First-principles data

rubidium pentafluoroantimonate (Cmcm); DFT-r2SCAN; cell volume per atom 18.6 Å³/atom
RaInO6I (P312); DFT (LDA) (remark: doubtful); harmonic mean of the directional hole effective masses 2.323 m_e
Ta-Al compound Ta₃Al₅ (Fmm2); AM05; cell volume per atom 16.4 Å³/atom
cerium copper silicide CeCuSi (P6₃/mmc); DFT-PBEsol; unit-cell parameter a 4.095 Å; c 7.869 Å; calculated density 6.734 g cm⁻³; mean nearest-neighbor separation 2.602 Å; vs measured: a = 4.219, c = 7.955 Å (diffraction)
tin sesquioxide (C2/m), ε_biax = -1% in the (001) plane; rVV10; lowest optical phonon frequency at Γ (imaginary shown as negative) 63.81 1/cm
ZrPtPdZn (F-43m); DFT-HSE06; heat of formation -0.92 eV per atom
ordered RbCl₀.₂I₀.₈ (Immm); DFT-PBEsol; transverse elastic wave velocity in the polycrystal 1.276 km/s; elastic Debye temperature θ_D 118.4 K
In₄Al₃N₂Sb₅ (R3m); MACE-MPA-0 (machine-learned potential); cell volume per atom 27.1 Å³/atom
titanium tungsten silicide Ti₂WSi₆ (C222); DFT-PBEsol; calculated E_g 0.00 eV
hafnium tin nitride Hf₂SnN (P6₃/mmc), in the Hf₂GeN lattice; TM; calculated E_g 0.00 eV
ordered In₀.₂₅Ga₀.₂₅Al₀.₅P (Amm2), ε_biax = -0.5% in the (001) plane; EV93; calculated direct band gap 1.813 eV
yttrium scandium bismuth oxide YScBi₂O₈ (P2); DFT (LDA) (remark: doubtful: it includes the strain energy of another functional's geometry); heat of formation -2.35 eV per atom
Pd3SnSe5 (R3); DFT-r2SCAN; lowest optical phonon frequency at Γ (imaginary shown as negative) 80.05 1/cm
Au-Ag-Sn compound Au₂AgSn (I4̄m2); DFT-PBEsol; resistivity ρ at 300 K 12.0 uOhm cm
copper tin telluride Cu₂SnTe₃ (Imm2), ε_biax = -1.6% in the (001) plane; HSE12s; E_strained − E_unstrained 2.989 meV atom⁻¹; mean in-plane stress σ_∥ (positive = tensile) -1.039 GPa
ordered Sr₀.₅Ba₀.₅F₂ (R3̄m); PET-MAD-S 1.6 (machine-learned potential); elastic stiffness c44 32.07 GPa; Hill-averaged Poisson ratio 0.298; polycrystalline longitudinal sound velocity 4.812 km/s; transverse elastic wave velocity in the polycrystal 2.579 km/s; elastic Debye temperature θ_D 327.3 K
BeCdZn2O4 (R3m); DFT-r2SCAN; CBM effective mass 0.25 m_e
CsRbLi2Zn2O4 (C222); MACE-MPA-0 (machine-learned potential); cell volume per atom 15.4 Å³/atom
Zr₄Ga₂CN (P3̄m1); LAK; calculated E_g 0.00 eV
ordered Hg₀.₅Zn₀.₅SiP₂ (I4̄); DFT-r2SCAN (remark: doubtful); CBM effective mass 0.31 m_e
awaruite (Ni₃Fe), -3% axial strain in the [110] direction; DFT-r2SCAN; cell volume per atom 10.7 Å³/atom; vs measured: unstrained Ni3Fe (Pm-3m): volume 11.14 Å³/atom (diffraction)
ordered Mg₀.₆Zn₀.₄O (C2/m), +1.5% biaxial strain parallel to (010), zero out-of-plane strain; rigid-ion Morse (force field); E_strained − E_unstrained 5.311 meV atom⁻¹; mean in-plane stress σ_∥ (positive = tensile) 5.850 GPa
calcium zinc silver silicide CaZnAgSi₂ (I4̄m2); DFT-r2SCAN; cell volume per atom 18.4 Å³/atom
strontium sodium nitride SrNaN (I4mm); DFT-PBEsol (remark: without LO-TO splitting); ω_max(Γ) 346 1/cm
zirconium molybdate (Pmn2₁), +1% axial strain in the [001] direction; DFT-PBEsol (remark: without LO-TO splitting); ω_max(Γ) 997 1/cm
ZnGeN2 (I-42d), +1% biaxial strain in the (001) plane, other dimensions held; DFT (LDA); E_strained − E_unstrained 2.896 meV atom⁻¹; mean in-plane stress σ_∥ (positive = tensile) 4.061 GPa
yttrium orthovanadate (Cmcm); TM; heat of formation -2.98 eV per atom
HgZn4S5 (I-4); SevenNet-0 (machine-learned potential); heat of formation -0.66 eV per atom
chalcopyrite MgSiP2 (I-42d), +2% uniaxial strain along [110]; DFT-HSE06; calculated E_g 1.89 eV; vs measured: unstrained MgSiP2 (chalcopyrite, I-42d): band gap 2.03 eV
barium calcium niobium oxide Ba₂CaNbO₆ (C2/m), -1.5% axial strain in the [100] direction; MS-PBEl; N(E) within ~0.2 eV of E_F 0.914 states/eV per atom
rock-salt InP (Fm-3m), -2.25% uniaxial strain along [111]; optB86b-vdW; lowest optical phonon frequency at Γ (imaginary shown as negative) 163.4 1/cm
aluminum indium arsenide AlIn₅As₆ (P3̄1m); DFT-PBEsol; bulk elastic modulus 72 GPa